## half-Heusler MnCuSb, tin-for-antimony substitution (Sn_Sb), 1 out of 8
r²SCAN results
remark: not the ground state
density of states within about 0.4 eV of the Fermi level: 0.295 states/eV per atom
spin polarisation near the Fermi level: 4.53 %
net spin moment of the cell: 37.23 μB
largest spin moment on one atom: 4.242 μB

## Cu2SeBr [R3m], (11-20) surface, 7.7 Å thick film
PBEsol results
work function: 5.32 eV

## CoNiSi4 [R-3m], neutral silicon antisite on the nickel site (Si_Ni), 24 atoms/cell
PBEsol results
density of states within about 0.4 eV of the Fermi level: 0.266 states/eV per atom

## AlIn2P2As [Cm]
PBE results
hole mass (harmonic mean over directions): 0.144 m_e
energy of mixing from In3P2As and Al3P2As in the Cm structure: 15.90 meV/atom

## MnCoB2 [Pmn21], (100) surface, 9.0 Å thick film
PBEsol results
density of states within about 0.2 eV of the Fermi level: 0.505 states/eV per atom
spin polarisation near the Fermi level: -49.83 %
largest spin moment on one atom: 2.521 μB

## ordered Ge0.5Si0.5O2 [I41md], (110) surface, 4.3 Å thick film
LDA results
electron affinity: 5.94 eV

## ordered GaP0.25As0.75 [R3m], iron-for-gallium substitution (Fe_Ga) (site 1 of 4), -0.5% biaxial strain in the (0001) plane (cubic {111}), 1 in 16 substituted
LDA results
remark: doubtful: the moment doesn't fit the electron count, so bands are partly filled on this k-mesh
computed gap between filled and empty levels: 0.000 eV

## Sr2HfSnO6 [C2/m], neutral oxygen monovacancy (V_O) (4-fold site), 30-atom simulation cell, with respect to the elemental phases
LDA results
formation energy: 5.12 eV

## AlB2-type LuB2 [P6/mmm], (11-20) surface, 8.0 Å film
r²SCAN results
remark: doubtful
density of states within about 0.2 eV of the Fermi level: 0.341 states/eV per atom

## CaFCl [P3m1], sheet, 1 layer
PBE+D3(BJ) results
mean distance to the nearest neighbour: 2.510 Å
height between the outermost atoms: 10.75 Å
lattice constant a: 3.925 Å

## AlInGaSe2S [Cm]
PBE+D3(BJ) results
mean distance from In to its 4 nearest neighbours: 2.659 Å
mean distance from Al to its 4 nearest neighbours: 2.435 Å

## r-BN [R3m], sheet, 2-layer slab
LDA (VWN) results
computed band gap: 4.30 eV
experiment: BN (R3m): optical gap 6.15 eV (film, 1 layer, 4 K, deep-UV reflectance contrast)